How well do first-principles methods describe YbRhIn (Pnma)?

### Volume
| source | value | notes |
|---|---|---|
| r2SCAN | 21 Å³/atom | calculated |
| measured | 20.30 Å³/atom | diffraction |